Simulation summary

Crystal  Symmetry  Case  lab value  Theory  Remark  Result
BaSrTi2O6  P4/mmm  on the lattice of BaSrZr2O6  -  GGA-PBEsol  doubtful  hole effective mass (harmonic mean over directions) 1.279 m_0
Co2Mo2Si3Ge  P4mm  -  -  DFT-LDA  -  E_f -0.26 eV atom⁻¹
Ti5Al6  Cmmm, No. 65  -  -  MACE-MPA-0 (machine-learned potential)  -  E_f -0.35 eV atom⁻¹
Cd4Mg3ZnS2Te6  Cm  +1.5% shear strain between [010] and [100]  -  HSE  -  calculated smallest valence-to-conduction band gap at the same k-point 1.779 eV
Zn2HgSe2Te  Cm, No. 8  -  -  LDA+U  -  atomic volume 25.1 Å3/atom
Ta4V5  I4/mmm, No. 139  on the lattice of Ta4Nb5  -  SCAN  -  electronic density of states near the Fermi level (within about 0.2 eV) 1.889 states/eV per atom
RuMoN2  R-3m, No. 166  -  -  MS2  -  electronic density of states near the Fermi level (within about 0.2 eV) 0.780 states/eV per atom; mean Fermi speed 4.135 10⁵ m/s
CrPt6Au  P4/mmm  spins ferromagnetic  -  r²SCAN  -  cell parameter a 3.932 Å; unit cell dimension c 7.926 Å; mass density 19.24 g/cc; mean NN distance 2.740 Å
body-centered cubic SF6  -  at 4 GPa  -  HSE06+D3  -  calculated E_gap 9.45 eV
Pd2FeCo  Imm2, No. 44  -  -  r²SCAN  doubtful: it relaxed to a cell whose proportions differ from the given one's by over 8%  total magnetic moment per atom 1.47 μ_B/atom
Ba3GeS4  P4/mmm, No. 123  -  -  mBJ  -  hole effective mass (harmonic mean over directions) 0.442 m_0
NbV2Sb  Ama2, No. 40  -  -  HSE  -  E_f -0.34 eV atom⁻¹
RuYF6  R-3m, No. 166  -  -  WC  doubtful: it includes the strain energy of another functional's geometry  E_f -2.68 eV atom⁻¹
CeNiSi  P6_3/mmc, No. 194  -  -  r²SCAN  -  shear modulus (VRH average) 39.00 GPa; Hill-averaged Young's modulus 104.7 GPa; c11 181.5 GPa; c12 106.1 GPa; c13 81.04 GPa; c33 125.3 GPa
Ti2FeIr  P4/mmm, No. 123  -  -  mBEEF  -  total magnetic moment per atom 0.19 μ_B/atom
Mn6Al2O  P-3m1, No. 164  -  -  MACE-MPA-0 (machine-learned potential)  -  minimum optical phonon frequency ω_min at the Γ point (imaginary modes negative) 68.17 cm^-1
HfNb2MoC4  C2/m  +1.5% uniaxial strain along [001], other dimensions held  -  LAK  -  calculated E_gap 0.00 eV
AgNbO3  R-3, No. 148  -  AgNbO3 (Pbcm): volume = 12.15 Å³/atom (292 K, diffraction)  PET-OMat-S (machine-learned potential)  -  atomic volume 14.1 Å3/atom
Y2TaAs3O  Immm, No. 71  -  -  SevenNet-0 (machine-learned potential)  without LO-TO splitting  maximum zone-center phonon frequency (no LO-TO splitting) 494 cm^-1
CdMoN2  P6_3mc, No. 186  on the lattice of ZnMoN2  -  vdW-DF3-opt1  -  electronic density of states near the Fermi level (within about 0.2 eV) 0.065 states/eV per atom
Li2CaPH  Cmcm, No. 63  on the lattice of Li2SrPH  -  evGW0@r2SCAN  -  calculated E_gap 2.56 eV
HgIn2PbI3Cl  P1  P1 order with 40% unlike pairs  -  r²SCAN  -  atomic volume 37.2 Å3/atom
full-Heusler ZrCo2Ga  Fm-3m, No. 225  -  -  r²SCAN  -  electronic density of states near the Fermi level (within about 0.2 eV) 0.353 states/eV per atom; mean Fermi speed 4.030 10⁵ m/s; spin polarisation in the vicinity of the Fermi level 76.92 %; largest local magnetic moment (spin contribution) 0.807 μB
TiNi4Pt5  P4/mmm  -  -  GGA-PBEsol  doubtful  total magnetic moment per atom 0.29 μ_B/atom